Computed values

1. manganese sulfate (space group Cc): DFT-PBE largest atomic moment 3.98 μB, magnetisation 0.00 T, lead of parallel spins over the best other order -10 meV per magnetic atom [expt.: MnSO4 (Cmcm): ordered moment 4.8 μB (for Mn, 4.2 K, neutron powder diffraction)]
2. iron(II) chromate (space group Cmmm): r2SCAN+U energy of formation -1.65 eV per atom